Computed values

PBE run on cubic Hf-Ta-V compound HfTaV4 in F-43m, Ti substituting for Ta (Ti_Ta), 1 in 4 finished: unit-cell parameter a = 7.219 Å, ⟨d⟩ from the doped site to its 16 NNs = 3.031 Å, relative change in volume per atom = -0.034 %
PBEsol run on TaTi3Si4 in Pmmm finished: unit-cell parameter a = 3.566 Å, cell parameter along the b axis = 4.302 Å, c-axis lattice parameter = 7.548 Å
PBE run on full-Heusler VCo2Sn finished: unit-cell parameter a = 6.016 Å [experiment: a = 5.994 Å (diffraction)]
r2SCAN run on monoclinic Ga4AlP4As in Cm, Pb substituting for Ga (Pb_Ga) (site 1 of 4), 1 in 12 finished: unit-cell parameter a = 6.806 Å, cell parameter along the b axis = 3.929 Å, c-axis lattice parameter = 16.15 Å, ⟨d⟩ from the doped site to its 4 NNs = 2.672 Å, relative change in volume per atom = 3.050 %
rev-vdW-DF2 run on monoclinic MnPS3 in C2/m finished: unit-cell parameter a = 5.994 Å, cell parameter along the b axis = 10.39 Å, c-axis lattice parameter = 6.696 Å [experiment: a = 6.08 Å (on the paper's own axes)]
r2SCAN run on monoclinic MgZn5O6 (magnesium zinc oxide) in Cm, Al substituting for Zn (Al_Zn) (site 1 of 5), 1 in 15 finished: unit-cell parameter a = 11.82 Å, cell parameter along the b axis = 3.243 Å, c-axis lattice parameter = 7.643 Å, ⟨d⟩ from the doped site to its 4 NNs = 1.794 Å, relative change in volume per atom = 0.015 %
PBEsol run on rhombohedral Zn2SSe in R3m finished: unit-cell parameter a = 3.881 Å, c-axis lattice parameter = 19.04 Å, D_calc = 4.851 g/cm^3, avg. NN distance rNN = 2.347 Å, closest atom–atom distance = 2.314 Å
PBEsol run on monoclinic In2S2Se in Cc, Br substituting for S (Br_S) (site 2 of 2), 12.5% Br finished: unit-cell parameter a = 11.71 Å, cell parameter along the b axis = 6.752 Å, c-axis lattice parameter = 7.135 Å, ⟨d⟩ from the doped site to its 4 NNs = 2.964 Å, relative change in volume per atom = 3.744 %